Computed values

compound & symmetry & case & functional & remark & volume [Å³/atom] & expt. \\
\hline
ZrNbCN & P4/mmm, tetragonal & P4/mmm atomic arrangement with 33% mixed pairs & PBE & - & 11.8 & - \\
AgInSTe & I212121, orthorhombic & uniaxially strained by -0.75% along [010] & PBEsol & - & 28.0 & - \\
zinc-blende SiGe & F-43m & - & PBEsol & - & 21.3 & - \\
ordered Ge0.5Si0.5O2 & F-43m, cubic & - & PBEsol & - & 18.9 & - \\
ordered Sn0.5GeSi1.5N4 & Pm, monoclinic & under biaxial strain of -1.2% in the (001) plane & MACE-MPA-0 (machine-learned potential) & - & 12.0 & - \\
Sn2CGe & P3m1, trigonal & - & MACE-MPA-0 (machine-learned potential) & - & 22.2 & - \\
ordered In0.2Ga0.6Al0.2Sb & R3m, rhombohedral & under biaxial strain of +1% in the (0001) plane & PET-OMAD-S+D3(BJ) (machine-learned potential) & - & 29.2 & - \\
NaMgNdHg & F-43m, cubic & - & PBEsol & not the ground state & 26.1 & - \\
Ni & Fm-3m & - & revTPSS & - & 10.3 & volume 10.94 Å³/atom (293 K, diffraction) \\
ordered Ta0.25Nb0.75N & Pmm2, orthorhombic & under biaxial strain of -3% in the (001) plane & PBE & - & 10.3 & - \\
CsPbBrCl2 & P4/mmm & -1% biaxial strain in the (100) plane & MACE-MPA-0 (machine-learned potential) & - & 39.2 & - \\
Mg3Cd3As4 & P-42m & - & PBEsol & - & 24.3 & - \\
LiPd2Sb & Fm-3m, cubic & - & PBEsol & - & 15.5 & - \\
MnP-type WP & Pnma, orthorhombic & uniaxially strained by +1% along [100] & PET-MAD-S 1.6 (machine-learned potential) & - & 14.6 & unstrained WP (Pnma): volume 14.39 Å³/atom (diffraction) \\
ScGa2Al3N6 & P3m1, trigonal & - & PET-OMAD-S (machine-learned potential) & - & 11.4 & - \\
ZrNi6Si6 & P6/mmm, hexagonal & - & GFN1-xTB (tight binding) & - & 14.2 & - \\